DFT results

Within DFT-PBEsol, cobalt-site nickel (site 1 of 2) in monoclinic MgCo3O4 (space group P2/m) (1-in-12 replacement) is found to have a substitution energy of 0.05 eV.

The (010) surface of Fe2SiP (space group Pmc21) (5.9 Å film) was studied in PET-MAD-S 1.6 (machine-learned potential), where its surface energy equals 3.58 J/m².

Within PET-MAD-S 1.6 (machine-learned potential), the (010) face of demicheleite-(I) (BiSI) (t_film = 6.2 Å) is found to have a surface energy of 0.41 J/m².

When ScPb2NbO6 (alloy, Pm-3m) is measured, the band gap is 3.2 eV (optical absorption edge). Within HSEsol, ScPb2NbO6 (space group Pmm2) is found to have a calculated band gap of 3.40 eV.